Calculated properties

According to r²SCAN, Na6Hf2O7 (C2/c) has a modulus of rigidity (G) of 59 GPa and an E of 144 GPa.
According to r²SCAN, Cu2ZrSe2S (C2/m) has a modulus of rigidity (G) of 24 GPa and an E of 63 GPa.
At the r²SCAN level, beta-gallium(III) nitride shows a modulus of rigidity (G) of 113 GPa and an E of 284 GPa. In the lab, GaN (F-43m) shows a Young's modulus of 293 GPa (film, Berkovich nanoindentation). In the lab, GaN (P63mc) shows a shear modulus of 118 GPa.
According to r²SCAN, ordered Sc3Se0.5S1.5 (P21/m) has a modulus of rigidity (G) of 46 GPa and an E of 117 GPa.
At the r²SCAN level, WMo (Fd-3m) shows a modulus of rigidity (G) of 145 GPa and an E of 375 GPa.
According to r²SCAN, MgAgIn2 (P4/mmm) has a modulus of rigidity (G) of 9 GPa and an E of 26 GPa.
According to r²SCAN, CaScPd2 (P4/mmm) has a modulus of rigidity (G) of 31 GPa and an E of 83 GPa.
At the r²SCAN level, Sc3Te2S2 (R-3m) shows a modulus of rigidity (G) of 24 GPa and an E of 58 GPa.
According to r2SCAN+U, MgMnCr4O8 (F-43m) has a modulus of rigidity (G) of 71 GPa and an E of 188 GPa.
At the r2SCAN+rVV10 level, Pb3Tb14Se24 (C2) shows a modulus of rigidity (G) of 32 GPa and an E of 83 GPa.
At the r²SCAN level, BaMn2P2 (I4/mmm) shows a modulus of rigidity (G) of 36 GPa and an E of 89 GPa.
At the r²SCAN level, PbZrO4 (I41/a) shows a modulus of rigidity (G) of 42 GPa and an E of 116 GPa.
At the r2SCAN+rVV10 level, Sc2AgHg (Fm-3m) shows a modulus of rigidity (G) of 33 GPa and an E of 88 GPa.
At the r2SCAN+U level, LiCrMo2O8 (P-1) shows a modulus of rigidity (G) of 32 GPa and an E of 82 GPa.
At the r²SCAN level, ordered BeSn0.5Si0.5P2 (I-4) shows a modulus of rigidity (G) of 63 GPa and an E of 154 GPa.
According to r²SCAN, LaGeSbO6 (P312) has a modulus of rigidity (G) of 64 GPa and an E of 169 GPa.